With PBEsol, we obtain for HfNbAl3C4 (space group P-6m2) an enthalpy of formation of -0.42 eV per atom.

With PBEsol, we obtain for α-cristobalite SiO2 (at 3 gigapascals) a V/N of 12.6 Å³/atom. Experiment gives SiO2 (P41212) at ambient pressure a volume of 14.27 Å³/atom (diffraction).

With LDA, we obtain for tetragonal PbClBr (space group P4/nmm, No. 129) a V/N of 28.6 Å³/atom.

With PBEsol, we obtain for tetragonal Tl2SiBrI5 (space group I4mm, No. 107) an enthalpy of formation of -0.62 eV per atom.